Crystal & Space group & System & experiment & Functional & Remark & Result \\
\hline
trigonal GaAl$_{2}$As$_{3}$ & P3m1 & - & - & HSE06 & - & calculated E$_{g}$ 2.03 eV \\
LiNbO3-type magnesium titanate & - & - & MgTiO3 (R-3): band gap 3.7 eV (298 K) & TPSS & - & calculated minimum direct band gap 3.582 eV \\
SrZrO3 & R-3 & - & - & DD-RSH-CAM & - & calculated E$_{g}$ 7.80 eV \\
Pt2CuAl & Pmmm & - & - & r²SCAN & - & a 2.844 Å; b-axis length 3.420 Å; c-axis lattice parameter 5.660 Å; density ρ 14.50 g cm⁻³; mean NN distance 2.633 Å \\
cubic Ti$_{2}$TaSn & Fm$\bar{3}$m & - & - & PBEsol & - & elastic constant C$_{44}$ 59.92 GPa; directionally averaged bare plasma frequency 3.618 eV; direction-averaged ρλ 12.18 10⁻¹⁶ Ω m²; Poisson's ratio (Hill) 0.356; longitudinal wave speed c$_{L}$ in a polycrystal 4.739 km/s; speed of sound (shear waves, polycrystal) 2.238 km/s \\
V2WC2 & R3m & - & - & PET-OMat-S (machine-learned potential) & without LO-TO splitting & highest-frequency Γ mode without LO–TO splitting 687 cm^-1 \\
hexagonal SrNi$_{2}$Cu$_{3}$ & P6/mmm & keeping the SrNi$_{2}$Zn$_{3}$ lattice & - & r²SCAN & - & magnetic moment per atom 0.01 μ_B/atom \\
HfV3O8 & Immm & - & - & AM05 & - & magnetic moment per atom 0.25 μ_B/atom \\
Ta3W5 & Im-3m & - & - & HSE06 & - & formation energy per atom -0.09 eV atom⁻¹ \\
hexagonal BaGaGe & P$\bar{6}$m2 & - & - & r²SCAN & - & volume per atom 27.7 Å³ per atom \\
LaAsO3 & R3m & - & - & LDA & - & minimum optical phonon frequency ω$_{min}$ at the Γ point (imaginary modes negative) 111.4 cm^-1; orientationally averaged electronic relative permittivity ε$_{r}$,∞ 3.611; long-wavelength index of refraction (isotropic average) 1.900; optical birefringence (extraordinary minus ordinary) -0.081 \\
rhombohedral GaAl$_{3}$BSb$_{5}$ & R3m & - & - & HSE06 & - & volume per atom 27.0 Å³ per atom \\
orthorhombic LiTlBr$_{2}$ & Cmcm & - & - & HSE06 & - & calculated minimum direct band gap 4.367 eV; harmonic mean of the directional hole effective masses 0.706 m_e \\
rhombohedral ZnCdSn$_{2}$O$_{6}$ & R3 & - & - & r²SCAN & - & static k value 15.0 \\
tetragonal K$_{2}$AlH$_{5}$ & P4/mmm & - & - & r²SCAN & - & density ρ 1.485 g cm⁻³; mean NN distance 1.999 Å; a 5.838 Å; c-axis lattice parameter 3.616 Å; mean distance between the potassium site and the 10 closest atoms 2.795 Å \\
monoclinic lead sesquioxide & P2$_{1}$/c & - & static permittivity 15 (powder, 300 K, dielectric measurement) & r²SCAN & - & static k value 26.0 \\